formula & space group & case & theory & remark & result & experiment \\
\hline
ZnSnO2 & Pca21 & - & HSE06 & - & theoretical smallest direct gap 3.39 eV & - \\
Cu3Ga3Al4 & Im-3m, cubic & (211) facet & r2SCAN & - & surface energy σ 0.80 J m⁻² & - \\
NaSbP2S6 & P21, monoclinic & - & r2SCAN & - & theoretical band-gap energy 2.46 eV & - \\
Hf2Ni4Cu & C2/m, monoclinic & - & r2SCAN & - & net magnetization 0.00 μB per atom & - \\
titanium(IV) oxide & Pbcn, orthorhombic & - & HSE06 & without LO-TO splitting & maximum zone-center phonon frequency (no LO-TO splitting) 833 1/cm & TiO2 (P42/mnm): highest zone-centre phonon = 828 cm⁻¹ (300 K, polarised Raman) \\
Pt4SnGe3Te4 & R3, rhombohedral & - & r2SCAN+rVV10 & - & shear modulus G 71 GPa; Young's modulus 179 GPa & - \\
AgSi2SbAs2 & Cmc21, orthorhombic & - & HSE06+D3 & - & net magnetization 0.00 μB per atom & - \\
RbNaMgCl4 & Pnma, orthorhombic & - & r2SCAN & - & electronic dielectric permittivity εel (r2SCAN meta-GGA) 2.15 & - \\
iron(II) orthosilicate & Pnma, orthorhombic & - & r2SCAN+U & - & saturation magnetization 0.00 T; energy advantage of parallel spin alignment over the best alternative arrangement -15 meV per magnetic atom & - \\
MgAl2SnS5 & P-3m1, trigonal & - & r2SCAN+rVV10 with independent particles and HSE06's gap, where absorption reaches 1 per μm & by direct transitions alone, 0.84 eV above the indirect gap & optical absorption edge taken at α = 1 μm⁻¹ 1.90 eV & - \\
BaGe2As2 & P42mc, tetragonal & temperature: 300 & Boltzmann equation in r2SCAN & - & r2SCAN BTE lattice thermal conductivity at 300 K, averaged over x, y and z 1.48 W m-1 K-1; lowest directional κL at 300 K (r2SCAN, phonon BTE) 1.46 W m-1 K-1; r2SCAN Boltzmann-transport lattice thermal conductivity anisotropy (highest/lowest direction) at 300 K 1.02; mean phonon Γ/ω at 300 K (r2SCAN BTE) 1.58 %; r2SCAN BTE coherent share of κ_lat at 300 K 8.97 % & - \\
Fe3Rh & I4/mmm, tetragonal & (100) facet & r2SCAN & - & vacuum work function 4.51 eV & - \\
AgAsS2 & Cc, monoclinic & - & HSE06 & - & theoretical band-gap energy 1.02 eV & AgAsS2 (phase not stated): band gap = 1.95 eV \\
CaLa(PO4)F2 & Cc & - & r2SCAN & - & ρ_calc 4.49 g/cm^3; E_hull (compound itself excluded from the hull) 57 meV atom⁻¹; E_coh 6.06 eV atom⁻¹ & - \\
ZnAlAsSe & R3m & - & r2SCAN+rVV10 & - & theoretical band-gap energy 1.82 eV & - \\
MgSnAsP & I212121, orthorhombic & (001) facet & r2SCAN+rVV10 & - & surface energy σ 0.88 J m⁻² & - \\
TiW3 & R-3m, rhombohedral & (01-12) facet & r2SCAN & - & surface energy σ 3.35 J m⁻² & - \\
Ta(AsO3)(TeO3) & P21, monoclinic & - & r2SCAN+rVV10 & - & bulk modulus B0 44 GPa & - \\
KBi(CO3)2 & P21, monoclinic & - & HSE06 with spin-orbit coupling & - & Eg (HSE06+SOC) 4.62 eV; HSE06 spin-splitting energy ΔE at the VBM 0.000 meV; HSE06 linear spin-splitting constant α_VBM 0.04 eV Å; proportion of Rashba-type spin texture at the VB edge calculated with HSE06 0.00 %; HSE06 spin splitting at the conduction band minimum 358 meV; HSE06 VBM valley splitting 0.000 meV & - \\
NbMoO4 & P-421m, tetragonal & gap: HSE06, wavelength: 633, thickness: 200 & r2SCAN+U & - & theoretical Kane energy at the minimum direct band gap 0.03 eV & - \\
Sc4GeS3 & Pmmm, orthorhombic & - & r2SCAN & - & volume per atom 18.6 Å³/atom & - \\
HfTa2Nb4 & I4/mmm & - & r2SCAN & - & bulk modulus B0 163 GPa & - \\
BeWN2 & P63mc & temperature: 300 & r2SCAN & - & r2SCAN-BTE phonon thermal conductivity at 300 K, maximised over all directions 46.36 W m-1 K-1; directionally averaged lattice thermal conductivity κl at 300 K for a monoisotopic composition (Peierls–Boltzmann equation, r2SCAN) 43.64 W m-1 K-1; four-phonon contribution to the total scattering rate of heat-carrying phonons at 300 K (BTE, r2SCAN) 3.4 %; r2SCAN BTE mean free path Λ50 at 50% thermal conductivity accumulation at 300 K 76.1 nm; BTE-calculated LTC along the a axis at 300 K using r2SCAN 46.36 W m-1 K-1; κL along b at 300 K (r2SCAN, phonon BTE) 46.36 W m-1 K-1 & - \\
MnFeAl4N6 & R3m, rhombohedral & - & r2SCAN, for the best-conducting or the mean polarisation & above a zero of ε1 at 0.57 eV that is too damped to count & first plasmon energy Ep (best-conducting or mean polarisation) 21.60 eV & - \\